We ran r2SCAN-L on hexagonal holmium oxide (remark: not the ground state) and found that its atomic volume is 13.5 Å³/atom. In the lab, Ho2O3 (Ia-3) shows a volume of 14.91 Å³/atom (diffraction).

When MgZn2HgSTe3 in #38 is calculated with HSE06, the atomic volume is 29.2 Å³/atom.

When Li2AgAsSe4 in #121 is calculated with PBEsol, the atomic volume is 23.5 Å³/atom.

We ran r2SCAN on Mg2PtS4 in Imma and found that its atomic volume is 19.9 Å³/atom.

We ran BEEF-vdW on Hf3Ga3Al4Tl2 in #22 and found that its atomic volume is 18.9 Å³/atom.

When Mg3CuAl3Ge2 in #189 is calculated with HSE06, the atomic volume is 17.5 Å³/atom.

We ran PET-OMat-S (machine-learned potential) on Cu2Sn3 in #194 and found that its atomic volume is 21.2 Å³/atom.

When ZnCd3SSe2Te in #38 is calculated with Stillinger-Weber (force field), the atomic volume is 27.0 Å³/atom.

When Mn4CoCu3Zn8 in #69 is calculated with SevenNet-0 (machine-learned potential) (remark: doubtful: it relaxed to a cell whose proportions differ from the given one's by over 8%), the atomic volume is 13.2 Å³/atom.

We ran PBEsol on AlIn2B3P3Sb3 in #157 and found that its atomic volume is 20.7 Å³/atom.

We ran HSE12 on Ta6Mo3W2Co in #71 and found that its atomic volume is 16.2 Å³/atom.

When Ti4PdCo in P2/m is calculated with MACE-MPA-0 (machine-learned potential), the atomic volume is 15.3 Å³/atom.

When chromium aluminum carbide in #166 is calculated with PBEsol, the atomic volume is 11.0 Å³/atom.

We ran PET-OMat-S (machine-learned potential) on KRhS2 in #12 and found that its atomic volume is 20.6 Å³/atom.

We ran PET-OMat-S (machine-learned potential) on LaAu3 in #194 and found that its atomic volume is 23.1 Å³/atom.

When Pd3In in #221 is calculated with PBEsol, the atomic volume is 15.6 Å³/atom.

We ran HSE06 on In5P3S3 in #25 and found that its atomic volume is 26.8 Å³/atom.

When Lu4Hf3O12 in P-1 is calculated with r2SCAN+D3(BJ)-ATM, the atomic volume is 12.6 Å³/atom.

We ran r2SCAN on In5P3As2 in #5 and found that its atomic volume is 26.8 Å³/atom.

We ran r2SCAN+rVV10 on CaLa2Ni2 in #65 and found that its atomic volume is 26.2 Å³/atom.

We ran PET-OMat-S (machine-learned potential) on Nb3W3PtAl in #146 and found that its atomic volume is 16.7 Å³/atom.

When Au4In4SnBi3 in Pm is calculated with r2SCAN, the atomic volume is 26.1 Å³/atom.

When V3Mo in #63 is calculated with PBEsol, the atomic volume is 13.5 Å³/atom.

We ran PET-OMat-S+D3(BJ) (machine-learned potential) on Bi2Sb4S3Te6 in Cm and found that its atomic volume is 29.7 Å³/atom.

When GaAlBAs3 in #6 is calculated with PET-OMat-S (machine-learned potential), the atomic volume is 20.1 Å³/atom.

When Pu2TaRh9 in #164 is calculated with PBEsol (remark: doubtful: a missing or small moment may come from starting with too little spin, or none), the atomic volume is 14.9 Å³/atom.

When Sr2ZnNP in P21/m is calculated with PET-OMAD-S (machine-learned potential), the atomic volume is 21.1 Å³/atom.

When Fe2Co3Pt5 in #123 is calculated with PBEsol, the atomic volume is 13.2 Å³/atom.

We ran rev-vdW-DF2 on In2Sb2SeS in Pm and found that its atomic volume is 31.8 Å³/atom.

When BaAu3In3 in #59 is calculated with SevenNet-l3i5 (machine-learned potential), the atomic volume is 25.2 Å³/atom.

When Ta4Nb4Pb in #44 is calculated with r2SCAN+rVV10, the atomic volume is 18.6 Å³/atom.

When Sc8RuCu2 in #12 is calculated with PBEsol, the atomic volume is 19.6 Å³/atom.